Calculated properties

Crystal; Space group; System; Functional; Remark; Result; measured
rhombohedral molybdenum tin sulfide (MoSn₃S₈); R3̄m; -; RPBE; doubtful: the run may have ended in a false, metastable or unconverged electronic or spin state; "density of states within about 0.4 eV of the Fermi level 0.484 states/eV per atom; largest spin moment on one atom 0.000 μB"; -
SnBi2Sb2Te7; P-3m1; at 1 GPa; PBE+D3(BJ); -; volume 32 Å³ per atom; -
Sn4Ge2Se3Te3; P2/m; at 4 GPa; DFT-r2SCAN; -; "lattice constant a 7.257 Å; lattice constant b 4.194 Å; lattice constant c 10.32 Å; density 6.555 g/cm³; mean distance to the nearest neighbour 2.943 Å"; -
ZrGe2O6; C222; -; MACE-MPA-0 (machine-learned potential); -; volume 20 Å³ per atom; -
tetragonal GdLiOS; P4/nmm; ε_biax = -0.5% in the (001) plane; MACE-MPA-0 (machine-learned potential); -; volume 16 Å³ per atom; -
orthorhombic Mn-Co-Pd-Ni compound Mn₂Co₂PdNi₃; Pmm2; -; WC; -; volume 11 Å³ per atom; -
tetragonal zirconium molybdenum ruthenium nitride (ZrMoRu₂N₂); P4mm; under 2 GPa pressure; DFT (LDA); -; theoretical band gap 0.0 eV; -
tetragonal hafnium titanium oxide (HfTiO₄); I4₁/a; -; PBEsol+U; -; energy relative to the P-4m2 structure -94.56 meV/atom; -
TiNiSi4; P2/c; at 10 GPa; SCAN; -; volume 12 Å³ per atom; -
alpha-Bi₂Se₃; -; -; PBE+D3(BJ); -; volume 28 Å³ per atom; volume = 28.38 Å³/atom (diffraction)
hexagonal Mo₃WS₆Se₂; P6̄m2; uniaxial [112̄0] strain of +2.25%; PBE+D3(BJ); -; "lattice constant c 24.39 Å; density 6.280 g/cm³; mean distance to the nearest neighbour 2.428 Å; shortest distance from S to its first shell of neighbours 2.400 Å; longest distance from S to its first shell of neighbours 2.420 Å; mean transverse strain -0.413 %"; -
tetragonal lanthanum iron boride (LaFe₄B₄); P4₂/n; -; DFT-PBE; -; volume 11 Å³ per atom; -
tetragonal Na₄AsBr; I4/mmm; ε_biax = -1% in the (001) plane; DFT-PBE; without LO-TO splitting; highest zone-center phonon frequency 203 cm⁻¹; -
trigonal Zr₂TiS₄Se₂; P3̄m1; -; AM05; doubtful: it includes the strain energy of another functional's geometry; formation energy -1.4 eV per atom; -
NaCl-type SnS; -; -; PET-OMAD-S (machine-learned potential); without LO-TO splitting; highest zone-center phonon frequency 40 cm⁻¹; -
tetragonal indium gallium phosphide (In₃Ga₂P₅); I4̄m2; uniaxial [100] strain of +2.4%; DFT (LDA); -; "hole mass (harmonic mean over directions) 0.162 m_e; energy relative to the unstrained cell 4.196 meV/atom; uniaxial stress, positive in tension 2.411 GPa"; -
trigonal tungsten molybdenum nitride (WMoN₂); P3̄m1; -; PET-OMAD-S (machine-learned potential); -; formation energy -0.5 eV per atom; -
monoclinic Sn₂Ti₂S₅Te₃; Pm; +2.4% equibiaxial strain in (001), other strain components zero; DFT (LDA); -; density of states within about 0.4 eV of the Fermi level 0.394 states/eV per atom; -
orthorhombic Li-Hf-Zr compound LiHfZr₂; Pmm2; -; DFT-PBE; -; density of states within about 0.2 eV of the Fermi level 1.216 states/eV per atom; -
tetragonal barium strontium tin oxide (Ba₂SrSn₃O₉); P4/mmm; ε_biax = -3% in the (001) plane; PET-MAD-S 1.6+D3(BJ) (machine-learned potential); -; "energy relative to the unstrained cell 29.87 meV/atom; mean in-plane stress, positive in tension -12.41 GPa"; -
InGaPSb; Pmm2; +1.6% biaxial strain in the (010) plane; PET-MAD-S 1.6 (machine-learned potential); without LO-TO splitting; highest zone-center phonon frequency 294 cm⁻¹; -
rhombohedral LuRbAsI; R3m; under 4 GPa pressure; revPBE; -; volume 32 Å³ per atom; -
monoclinic CuInH₂O₂; C2; -; DFT (LDA); -; volume 11 Å³ per atom; -
KTi2TaO6; P4mm; -; MACE-MPA-0 (machine-learned potential); not the ground state; lowest optical phonon at the zone centre (negative if imaginary) -49.91 cm⁻¹; -
monoclinic Ti₃N₂O₃; Cm; +1% equibiaxial strain in (010), other strain components zero; DFT-r2SCAN; -; theoretical band gap 2.0 eV; -
lithium formate monohydrate (LiCH₃O₃); -; -1.5% equibiaxial strain in (001), other strain components zero; PBE+D3(BJ); -; "energy relative to the unstrained cell 0.675 meV/atom; mean in-plane stress, positive in tension -0.762 GPa"; -
monoclinic hafnium tin sulfide (HfSn₃S₈); P2/m; in the HfSn₃Se₈ lattice; vdW-DF; doubtful: the gap is so narrow that the bands may be crossed or inverted; theoretical smallest direct gap 0.350 eV; -
wurtzite BAs; P63mc; +1.2% biaxial strain in the (0001) plane; MACE-MPA-0 (machine-learned potential); -; volume 14 Å³ per atom; unstrained BAs (F-43m): volume = 13.63 Å³/atom (diffraction)
hexagonal bismuth vanadium sulfide (BiVS₄); P6̄m2; -; DFT-PBE; -; net magnetic moment 0.1 μB per atom; -
cubic iridium silicide (IrSi₂); Fm3̄m; uniaxial [001] strain of -2.4%; DFT-PBEsol; without LO-TO splitting; highest zone-center phonon frequency 329 cm⁻¹; -
trigonal magnesium zinc oxide (MgZnO₂); P3m1; ε_biax = +1% in the (0001) plane; PBEsol+D3; -; lowest optical phonon at the zone centre (negative if imaginary) 131.3 cm⁻¹; -
trigonal NbHf₅C₃N₃; P3m1; -; DFT-PBE; -; formation energy -1.3 eV per atom; -